B3LYP gives B4PAsSb2 (Amm2, orthorhombic) (+1.5% biaxial strain parallel to (010)) a calculated smallest valence-to-conduction band gap at the same k-point of 1.952 eV.

DFT-HSE06 gives Zn4RhSc (F-43m, cubic) (under uniaxial strain of -1.2% in the [001] direction) a calculated smallest valence-to-conduction band gap at the same k-point of 0.877 eV.

rVV10 predicts that AsSb3Se3Te3 (Pm, monoclinic) (remark: doubtful: the gap is so narrow that the bands may be crossed or inverted) has a calculated smallest valence-to-conduction band gap at the same k-point of 0.171 eV.

LDA (VWN) gives AlGaSe2 (P-6m2, hexagonal) a calculated smallest valence-to-conduction band gap at the same k-point of 1.244 eV.

SCAN gives Cd2SeTe (R3m, rhombohedral) a calculated smallest valence-to-conduction band gap at the same k-point of 0.497 eV.

RS-DDH predicts that CdNaRbSe2 (I-4m2, tetragonal) has a calculated smallest valence-to-conduction band gap at the same k-point of 2.295 eV.

WC gives K4H3F (I4/mmm) a calculated smallest valence-to-conduction band gap at the same k-point of 3.595 eV.

EV93 predicts that BiPbO2F (P2_1/m, monoclinic) (under uniaxial strain of +0.75% in the [001] direction) has a calculated smallest valence-to-conduction band gap at the same k-point of 2.742 eV.

HSEsol+SOC gives germanium monoselenide (R-3m, rhombohedral) (at the lattice parameters of GeTe) a calculated smallest valence-to-conduction band gap at the same k-point of 0.748 eV. Experiment gives unstrained GeSe (Pnma) a smallest direct gap of 1.15 eV (single crystal, room-temperature absorption).

AM05 predicts that CaSe2 (C2/c) (on the lattice of SrSe2) has a calculated smallest valence-to-conduction band gap at the same k-point of 0.333 eV.

DFT (LDA) gives SiGe5 (P-4m2, tetragonal) a calculated smallest valence-to-conduction band gap at the same k-point of 0.264 eV.

DFT-r2SCAN predicts that SnMgAg2S3Se (Cm, monoclinic) has a calculated smallest valence-to-conduction band gap at the same k-point of 0.813 eV.

r2SCAN+SOC predicts that AgCs5Cl4 (I4/mmm, tetragonal) (under uniaxial strain of +1.6% in the [001] direction) has a calculated smallest valence-to-conduction band gap at the same k-point of 1.677 eV.

r2SCANh predicts that LaLi3As2 (P-3m1, trigonal) has a calculated smallest valence-to-conduction band gap at the same k-point of 1.600 eV.

revM06 predicts that chromium disilicide (Fddd, orthorhombic) (+1% biaxial strain parallel to (001)) has a calculated smallest valence-to-conduction band gap at the same k-point of 2.522 eV, an energy difference ΔE with respect to the unstrained lattice of 2.188 meV per atom and an avg. in-plane stress (+ = tension) of 3.276 GPa. Experiment gives unstrained CrSi2 (P6222) a smallest direct gap of 0.67 eV (optical absorption).

DFT-HSE06 gives LuAs2P (Pm, monoclinic) (at the lattice parameters of LaAs2P) (remark: doubtful) a calculated smallest valence-to-conduction band gap at the same k-point of 0.752 eV.

HISS predicts that Ga3InP3As (R3m, rhombohedral) (at the lattice parameters of InGa3P3Sb) has a calculated smallest valence-to-conduction band gap at the same k-point of 1.713 eV.

DFT-HSE06 gives Al2PAs (P-4m2, tetragonal) (under uniaxial strain of -2.4% in the [001] direction) a calculated smallest valence-to-conduction band gap at the same k-point of 1.966 eV.

DFT-HSE06 gives AlGaSb2 (R3m, rhombohedral) a calculated smallest valence-to-conduction band gap at the same k-point of 0.964 eV.

DFT-HSE06 gives Al2PSb (P3m1, trigonal) (+1% biaxial strain parallel to (0001)) a calculated smallest valence-to-conduction band gap at the same k-point of 0.869 eV, an energy difference ΔE with respect to the unstrained lattice of 2.262 meV per atom and an avg. in-plane stress (+ = tension) of 1.481 GPa.

DFT-HSE06 gives Cd3Mg2S4Se (R3m, rhombohedral) a calculated smallest valence-to-conduction band gap at the same k-point of 2.118 eV.

DFT-HSE06 gives SrLiP (P6_3/mmc, hexagonal) (at the lattice parameters of LiBaP) a calculated smallest valence-to-conduction band gap at the same k-point of 1.644 eV.

HSEsol gives diamond (carbon) (+3% biaxial strain parallel to (110)) a calculated smallest valence-to-conduction band gap at the same k-point of 6.099 eV. Experiment gives unstrained C (diamond, Fd-3m) a smallest direct gap of 7.0 eV (approximate, optical spectrum threshold).

DD-RSH-CAM predicts that rock-salt CaO (Fm-3m) (-3% biaxial strain in the (111) plane) has a calculated smallest valence-to-conduction band gap at the same k-point of 7.293 eV. As measured, unstrained CaO (Fm-3m) has a smallest direct gap of 7.08 eV (assigned to Γ though others put the least direct gap at X, at an unstated temperature).

DFT-HSE06 predicts that SnTiTe4 (I-4, tetragonal) has a calculated smallest valence-to-conduction band gap at the same k-point of 1.042 eV.

DFT-HSE06 gives CuAgIn2Se2Te2 (P1) a calculated smallest valence-to-conduction band gap at the same k-point of 0.892 eV.

DFT-HSE06 gives AgScO2 (P6_3/mmc, hexagonal) (P = 16 GPa) a calculated smallest valence-to-conduction band gap at the same k-point of 4.038 eV.

MN12-SX gives Al2GaN3 (Immm, orthorhombic) (under uniaxial strain of -2.4% in the [010] direction) a calculated smallest valence-to-conduction band gap at the same k-point of 4.555 eV. In experiments on Al2GaN3 (alloy, P63mc), the band gap is 4.87 eV (film, optical transmittance and reflectance).

GW (G₀W₀@HSE06) predicts that 4H-Ge (P63/mmc) (-1.6% uniaxial strain along [11-20]) has a calculated smallest valence-to-conduction band gap at the same k-point of 0.810 eV.

DD-RSH-CAM predicts that GaPS2Se2 (C2, monoclinic) has a calculated smallest valence-to-conduction band gap at the same k-point of 3.463 eV.

TPSS gives Al3In2P5 (I-4m2, tetragonal) a calculated smallest valence-to-conduction band gap at the same k-point of 1.697 eV.

DD-RSH-CAM predicts that CdHgZn2Te4 (P-42m) has a calculated smallest valence-to-conduction band gap at the same k-point of 1.469 eV.